Simulation summary

| Compound | Symmetry | Case | Method | Volume [Å³/atom] | experiment |
|---|---|---|---|---|---|
| rutile PtO2 | - | no spin | DFT (r2SCAN) | 10.9 | - |
| MgTeO3 | P6322 | - | r2SCAN+rVV10 | 14.6 | - |
| CoNiBe2 | Fm-3m | - | DFT (r2SCAN) | 8.5 | - |
| KTl2FeF6 | C2/m | - | r2SCAN+U | 17.4 | - |
| Pa2RuSi3 | P6/mmm | - | DFT (r2SCAN) | 18.7 | - |
| Ba2CrF6 | P21/c | - | r2SCAN+U | 17.3 | - |
| KCuHgI4 | I-4 | - | r2SCAN+rVV10 | 36.8 | - |
| CuPt-ordered InAlP2 | R3m | - | r2SCAN+rVV10 | 22.9 | - |
| AcUC2H | Imma | - | DFT (PBE) | 16.4 | - |
| Ni9Si4B2 | I-42m | - | DFT (r2SCAN) | 10.1 | - |
| melanothallite (Cu2OCl2) | - | - | DFT (r2SCAN) | 17.6 | volume = 17.38 Å³/atom (diffraction) |
| Cs3NaSn4 | Cmcm | - | DFT (PBE) | 50.4 | - |